* RbAuS [Cmcm]: GW (G0W0@r²SCAN) computed band-gap energy 3.24 eV
* monoclinic Bi$_2$Se$_3$ [P2$_1$/m]: HISS computed band-gap energy 1.56 eV [experiment: Bi2Se3 (R-3m): band gap = 0.29 eV]
* trigonal Hf$_2$ZrSeTe$_5$ [P3m1], P = 6 GPa: HISS+SOC computed band-gap energy 0.00 eV
* 3R-MoSe$_2$ [R3m]: rev-vdW-DF2 computed band-gap energy 0.82 eV [experiment: MoSe2 (3-layer polytype, R3m): optical gap = 1.51 eV (nanostructure, 2 layers, photoluminescence)]
* SnHfSiGeO7 [P1]: DD-RSH-CAM computed band-gap energy 5.18 eV
* monoclinic In$_5$P$_2$As$_2$Sb [Cm], +0.8% axial strain in the [100] direction: DFT-PBEsol computed band-gap energy 0.00 eV
* cubic Ti$_6$InBi [Pm-3]: DFT (LDA) computed band-gap energy 0.00 eV
* tetragonal TiIrGeSi [P4mm]: DFT-r2SCAN computed band-gap energy 0.00 eV
* ScTiPd4Al2 [P4/mmm]: DFT-PBEsol computed band-gap energy 0.00 eV
* tetragonal Li$_2$CdSiSe$_4$ [I-4], -1.6% axial strain in the [100] direction: DFT-r2SCAN computed band-gap energy 2.95 eV
* PbSiO4 [Cmmm]: DFT-HSE06 computed band-gap energy 1.73 eV
* gamma-CsPbI$_3$, ε$_{biax}$ = -0.5% in the (001) plane: DFT-HSE06 computed band-gap energy 3.26 eV
* triclinic Na$_2$TaNb$_5$O$_{16}$ [P1]: AM05 computed band-gap energy 2.97 eV
* monoclinic Sr$_6$Bi$_3$IBr$_2$ [C2/m], ε$_{biax}$ = +3% in the (001) plane: DFT-HSE06 computed band-gap energy 1.36 eV
* cubic Hf$_2$WPt [Fm-3m]: DFT-HSE06 computed band-gap energy 0.00 eV
* monoclinic Mg$_8$NiRh$_3$ [C2/m]: DFT-r2SCAN computed band-gap energy 0.00 eV